Compound & Space group & Case & Functional & Remark & Result & experimental value \\
\hline
Zn$_4$Fe$_2$O$_7$ & P2$_1$/m & - & r2SCAN+U & - & calculated least direct gap 2.09 eV & - \\
nickel monophosphide & Pbca & - & r2SCAN meta-GGA & - & magnetic moment 0.00 μB/atom & - \\
YPaO$_4$ & R$\bar{3}$m & - & HSE06 hybrid DFT & - & calculated least direct gap 4.95 eV & - \\
KV$_{10}$S$_4$ & P4/mmm & - & r2SCAN meta-GGA & - & volume 16.3 Å³/atom & - \\
LaSiC$_6$ & Pmmn & - & r2SCAN+D4 & - & magnetic moment 0.00 μB/atom & - \\
Mn2CoSi & P4/nmm & - & r2SCAN meta-GGA & - & largest atomic moment 3.22 μB; magnetisation 0.78 T; size of the spin polarisation at Fermi level 100 % & - \\
Zr2Ni2Cu5 & C2/m & - & r2SCAN meta-GGA & - & mean energy of a set of vacancies 1.61 eV & - \\
K2S & Amm2 & - & HSE06 hybrid DFT & - & calculated band gap 3.24 eV & - \\
TiCoPtGa & F$\bar{4}$3m & - & r2SCAN meta-GGA & - & shear modulus 73 GPa; Young's modulus 194 GPa & - \\
Nb$_3$WSe$_8$ & Cm & - & r2SCAN+rVV10 & - & density 6.93 g/cm³; energy above competing phases 9 meV/atom; cohesive energy 5.10 eV/atom; states at Fermi level 0.20 per eV per atom & - \\
(100) Zr$_5$AgIn$_2$ surface & Cmmm & - & r2SCAN meta-GGA & - & surface energy 1.53 J/m2 & - \\
Os2TaIn & Fm-3m & (100) surface & r2SCAN meta-GGA & - & surface energy 2.83 J/m2 & - \\
SrNdGaO4 & Cmcm & - & rev-vdW-DF2 & - & volume 13.1 Å³/atom & - \\
Na$_2$BiNbO$_6$ & R$\bar{3}$ & - & HSE06 hybrid DFT & - & calculated band gap 3.35 eV & - \\
Ba$_7$Cu$_8$PdSi$_{16}$O$_{48}$ & Cm & - & HSE06 hybrid DFT & the magnetic order is undecided & largest atomic moment 0.74 μB; magnetisation 0.00 T; lead of parallel spins over the best other order -3 meV per magnetic atom & - \\
CuAl$_3$O$_6$ & R$\bar{3}$ & neutral missing O atom, O-rich & r2SCAN meta-GGA & - & formation energy 2.27 eV & - \\
Ba$_3$MgAs$_2$F$_2$ & P$\bar{1}$ & - & r2SCAN meta-GGA & - & bulk modulus 38 GPa & - \\
Hf2Te & P63/mmc & face: (0 0 1) & a learned potential, on slabs that it relaxed and DFT didn't & - & mean surface energy of the equilibrium shape, from slabs that a learned potential relaxed and DFT didn't 1.47 J/m²; share of the equilibrium shape on its main form of face, from slabs that a learned potential relaxed and DFT didn't 47 %; flatness of the equilibrium shape, from slabs that a learned potential relaxed and DFT didn't 1; elongation of the equilibrium shape, from slabs that a learned potential relaxed and DFT didn't 1; sphericity of the equilibrium shape, from slabs that a learned potential relaxed and DFT didn't 0.96; share of the equilibrium shape on {001}, from slabs that a learned potential relaxed and DFT didn't 17 % & - \\
Ti$_{13}$S$_{24}$ & P$\bar{1}$ & - & r2SCAN meta-GGA & - & shear modulus 36 GPa; Young's modulus 85 GPa & - \\
MDH & Fd$\bar{3}$m & - & r2SCAN meta-GGA & - & shear modulus 25 GPa; Young's modulus 66 GPa & Mg(OH)2 (P-3m1): shear modulus = 33.4 GPa (Brillouin elastic constants) \\
lead monoselenide & Cmcm & - & HSE06 hybrid DFT & - & calculated least direct gap 1.27 eV & PbSe (rocksalt, Fm-3m): smallest direct gap = 0.29 eV (300 K) \\
(101) Cu$_5$MnSe$_4$ surface & Imma & - & r2SCAN meta-GGA & perhaps lowered by a distortion & surface energy 0.38 J/m2 & - \\
kesterite AZTS & - & - & HSE06 hybrid DFT & - & calculated least direct gap 1.64 eV & - \\
6H-BaGeO3 & P63/mmc & - & r2SCAN meta-GGA & - & volume 12.4 Å³/atom & - \\
BaSrTiO4 & P4/nmm & - & the study of doping limits (r2SCAN, against HSE06's band edges) & - & p-type doping limit above the valence-band top 0.98 eV & - \\
(010) VRu$_3$Ir$_2$ surface & Cmcm & - & r2SCAN meta-GGA & - & work function 4.94 eV & - \\
Zr$_2$Pd$_2$N & P$\bar{3}$m1 & - & r2SCAN meta-GGA & - & density 8.60 g/cm³; energy above competing phases 277 meV/atom; cohesive energy 5.86 eV/atom; states at Fermi level 0.62 per eV per atom & - \\
Cu$_3$O$_4$ & C2/m & - & r2SCAN+U+rVV10 & - & formation energy -0.57 eV/atom & - \\
BiAs3O6 & P-1 & - & r2SCAN meta-GGA & - & shear modulus 13 GPa; Young's modulus 32 GPa & - \\
RhSn$_{10}$Ge$_4$AsO$_{32}$ & Fmmm & - & r2SCAN meta-GGA & - & magnetic moment 0.00 μB/atom & - \\
Ti$_3$Ta$_2$WO$_{14}$ & P2$_1$/m & - & r2SCAN+rVV10 & - & formation energy -3.05 eV/atom & - \\
La$_{16}$CuNi$_7$O$_{32}$ & P$\bar{1}$ & - & r2SCAN+U & - & volume 13.7 Å³/atom & - \\